Computed values

Crystal & Symmetry & Case & measured & Functional & Remark & Result \\
\hline
TaNbN & P3m1 & - & - & LDA & - & density of states within about 0.2 eV of the Fermi level 0.374 states/eV per atom; mean Fermi velocity 6.473 10⁵ m/s \\
orthorhombic CoIrGeSi & No. 31 & - & - & r²SCAN & - & volume 13.6 Å³/atom \\
Sr3Ti2SnO9 & P4/mmm & +4.5% biaxial strain in the (001) plane & - & PBE0 & - & computed band gap 3.73 eV \\
RbNiP3O9 & P-6c2 & - & - & PBE+U & - & volume 14.1 Å³/atom \\
tetragonal WTeO$_6$ & No. 103 & - & - & GGA-PBEsol & - & volume 13.2 Å³/atom \\
orthorhombic FeTaS$_4$ & No. 65 & +1% biaxial strain in the (001) plane & - & LDA & - & net moment 0.00 μB/atom \\
Pb$_2$SnGeS$_4$ & - & sheet & - & HSE06@PBE & doubtful & ionization energy 3.83 eV \\
monoclinic MgCd$_3$Zn$_4$O$_8$ & No. 6 & +2.25% uniaxial strain along [001], other dimensions held & - & MACE-MPA-0 (machine-learned potential) & - & energy relative to the unstrained cell 3.851 meV/atom; uniaxial stress, positive in tension 3.906 GPa \\
ScCu2AlO4 & P2/m & - & - & vdW-DF-C09 & - & volume 11.3 Å³/atom \\
Hf2NbNiSi4 & Pm & - & - & LAK & - & density of states within about 0.2 eV of the Fermi level 0.439 states/eV per atom \\
monoclinic Cd$_5$Hg$_3$Te$_8$ & No. 6 & Pm order with 50% unlike pairs & - & LDA & - & volume 33.3 Å³/atom \\
InGa3TeSe3 & P3m1 & - & - & PBE0@PBE & - & computed smallest direct gap 1.664 eV \\
matlockite-type BaFI & - & - & static permittivity 8.8 & r²SCAN & - & static permittivity 9.2 \\
trigonal In$_2$PAs & No. 156 & - & - & LDA & - & lattice constant a 4.190 Å; lattice constant c 20.54 Å; density 5.352 g/cm³; mean distance to the nearest neighbour 2.550 Å \\
tetragonal TaSbO$_5$ & No. 107 & - & - & GGA-PBE & - & volume 18.9 Å³/atom \\
tetragonal Nb$_3$Mo$_3$C$_4$ & No. 99 & at 2.5 GPa & - & r²SCAN & - & density of states within about 0.2 eV of the Fermi level 0.457 states/eV per atom \\
hexagonal diamond (carbon) & - & - & C (diamond): smallest direct gap 7.3 eV (E0' transition) & PBE0@PBE & - & computed smallest direct gap 6.990 eV \\
tetragonal Ag$_2$PdPbO$_4$ & No. 119 & - & - & r²SCAN & - & computed band gap 0.00 eV \\
Mn2Ni4ZnGe & C2/m & +2.4% uniaxial strain along [001] & - & GGA-PBEsol & - & net moment 1.01 μB/atom \\
monoclinic InAl$_3$N$_4$ & No. 8 & +0.5% uniaxial strain along [001] & - & PBE+D3(BJ) & - & mean electron mass 0.24 m_e \\
monoclinic SnPtS$_4$ & No. 12 & +1.5% biaxial strain in the (001) plane & - & optB88-vdW & doubtful & hole mass (harmonic mean over directions) 0.596 m_e \\
monoclinic Ta$_3$NbCN$_3$ & No. 8 & at 3 GPa & - & r²SCAN & - & longest distance from N to its first shell of neighbours 2.105 Å; change in volume -1.213 % \\
GeAs2S2Te2 & I-4m2 & - & - & GGA-PBEsol & - & density of states within about 0.2 eV of the Fermi level 0.322 states/eV per atom \\
rhombohedral As$_4$S$_3$Te$_3$ & No. 160 & - & - & PBE+D3(BJ) & - & density 5.579 g/cm³; mean distance to the nearest neighbour 2.691 Å; lattice constant a 3.821 Å; lattice constant c 54.98 Å; mean distance from the As site to its 6 nearest neighbours 2.710 Å \\
NaZnAs & P4/nmm & +2.25% biaxial strain in the (001) plane & - & GGA-PBEsol & - & strain normal to the (001) plane -1.477 % \\
hexagonal platinum silicide & No. 186 & - & PtSi (Pnma): formation enthalpy -120 kJ/mol (298.15 K) & r²SCAN & - & energy of formation -0.42 eV/atom \\
monoclinic Ti$_2$Nb$_3$N$_5$ & No. 12 & +2% uniaxial strain along [100] & - & optB88-vdW & - & density of states within about 0.2 eV of the Fermi level 0.425 states/eV per atom \\
tetragonal Ca$_2$MoFeSi$_2$ & No. 115 & at 3 GPa & - & GGA-PBE & - & net moment 0.39 μB/atom \\
monoclinic SnGe$_2$Si$_3$N$_8$ & No. 6 & -3% uniaxial strain along [100], other dimensions held & - & GGA-PBEsol & - & mean distance to the nearest neighbour 1.764 Å; shortest distance from Sn to its first shell of neighbours 1.949 Å; longest distance from Sn to its first shell of neighbours 2.026 Å \\
monoclinic MnFe$_5$Co & No. 8 & +1.5% biaxial strain in the (100) plane & - & GGA-PBEsol & - & net moment 2.16 μB/atom \\
rhombohedral tricalcium tungstate & No. 148 & at 4 GPa & Ca3WO6 (P21/c) at ambient pressure: static permittivity 15.3 (polycrystal, microwave dielectric measurement) & GGA-PBEsol & - & static permittivity 12.8 \\
scheelite strontium tungstate & - & at 4 GPa & - & PET-OMAD-S (machine-learned potential) & - & lowest optical phonon at the zone centre (negative if imaginary) 60.73 cm⁻¹ \\